| Formula | Space group | Case | Functional | Remark | Calculated minimum direct energy gap [eV] | observed |
|---|---|---|---|---|---|---|
| sodium chloride | - | - | GW (G0W0@PBE) | - | 7.840 | band gap = 8.5 eV (rock-salt, approximate) |
| LiCuIn$_{2}$Se$_{4}$ | I$\bar{4}$ | -3.6% biaxial strain in the (001) plane, other dimensions held | DFT-HSE06 | - | 1.509 | unstrained LiCuIn2Se4 (alloy, I-42d): band gap = 1.5 eV |
| half-Heusler ZrPtGe | - | on the lattice of TiPtGe | AM05 | - | 1.989 | - |
| WMoSe$_{4}$ | - | ultrathin sheet, -1.2% biaxial strain in its plane | HSE06@PBE | doubtful: the step to a band edge, which was taken from another method's bands, may not hold here | 2.072 | - |
| InAl2N3 | P3m1 | -3% uniaxial strain along [1-100], other dimensions held | HSE06@PBE | - | 1.496 | - |
| TiSn$_{2}$S$_{6}$ | - | ultrathin sheet | PW91 | - | 0.953 | - |
| titanium orthosilicate | Cmmm | on the lattice of SnSiO4 | GW (G0W0@PBE) | - | 2.632 | - |
| KLaHf$_{2}$O$_{6}$ | Amm2 | - | DFT-PBE | - | 3.856 | - |
| CdZnSSe | P3m1 | - | PBE0@PBE | - | 2.169 | Cd0.5Zn0.5S0.5Se0.5 (wurtzite, P63mc): band gap = 2.45 eV (film, 300 K, optical transmission) |
| CsRbO | F$\bar{4}$3m | -1.5% biaxial strain in the (001) plane | DFT-PBEsol | - | 2.203 | - |
| Zr$_{2}$GeSiO$_{8}$ | I$\bar{4}$m2 | - | DFT-HSE06 | - | 6.592 | - |
| Ga$_{3}$Al$_{3}$AsP$_{5}$ | P1 | +4.5% shear strain between [100] and [001] | HSE06@PBE | - | 1.978 | - |
| YGaAlN3 | Cm | +3% shear strain between [001] and [100] | HSE06@PBE | - | 3.757 | - |
| In$_{5}$GaPAs$_{5}$ | P3m1 | - | DFT-r2SCAN | doubtful: the gap is so narrow that the bands may be crossed or inverted | 0.022 | - |
| Cd2Zn2S3Se | P3m1 | +1.2% uniaxial strain along [1-100] | HSE06@PBE | - | 1.621 | - |
| Sb$_{2}$Se$_{2}$Te | R3m | +1.5% biaxial strain in the (0001) plane | GW (G0W0@PBE) | doubtful: the step to a band edge, which was taken from another method's bands, may not hold here | 0.182 | - |
| vacancy-ordered double perovskite K2PtBr6 | Fm-3m | - | AM05 | - | 1.011 | - |
| rhombohedral BaTiO3 | R3m | - | GW (G0W0@PBE) | - | 4.742 | BaTiO3 (tetragonal, P4mm): smallest direct gap = 3.05 eV (single crystal, 298 K, from k^2 extrapolation, optical absorption edge) |
| lead tetrafluoride | I4/mmm | at 2 GPa | HSE06@PBE | - | 4.140 | - |
| rock-salt lead sulfide | - | -1.2% uniaxial strain along [001] | GW (G0W0@PBE) | - | 0.543 | unstrained PbS (rocksalt, Fm-3m): smallest direct gap = 0.41 eV (300 K, direct) |
| Li$_{2}$TaNbO$_{6}$ | R$\bar{3}$ | - | DFT-PBEsol | - | 2.972 | - |
| chalcopyrite copper gallium diselenide | I$\bar{4}$2d | +1% uniaxial strain along [001] | DFT-HSE06 | - | 1.358 | unstrained CuGaSe2 (chalcopyrite, I-42d): band gap = 1.7 eV (direct) |
| β-silicon nitride | - | +1.6% uniaxial strain along [0001] | GFN1-xTB (tight binding) | - | 5.355 | unstrained Si3N4 (Fd-3m): band gap = 5.05 eV |
| HgMgSeTe | R3m | +4.5% shear strain between [11-20] and [0001] | GW (G0W0@PBE) | - | 0.850 | - |
| SrCaO$_{2}$ | P4/mmm | - | DFT-HSE06 | - | 5.084 | - |
| 3R-tungsten disulfide | R3m | +2% biaxial strain in the (10-10) plane | PBE+D3(BJ) | - | 1.808 | unstrained WS2 (3R, R3m): smallest direct gap = 2.06 eV (77 K, A exciton transition energy, exciton binding not added) |
| cubic strontium zirconate | - | - | DFT-r2SCAN | - | 4.236 | - |
| SrPbAsI | Pmm2 | - | DFT-HSE06 | - | 1.635 | - |
| ZrSn3C4 | P-43m | +1% uniaxial strain along [001] | DFT (LDA) | - | 1.974 | - |
| SiGe | P63/mmc | +1.2% uniaxial strain along [11-20] | GFN1-xTB (tight binding) | - | 1.017 | - |
| CaGa$_{2}$P$_{2}$ | P6$_{3}$/mmc | - | revPBE | - | 0.611 | - |
| WCrO$_{6}$ | Cmm2 | +5.4% shear strain between [010] and [001] | DFT-PBE | - | 0.886 | - |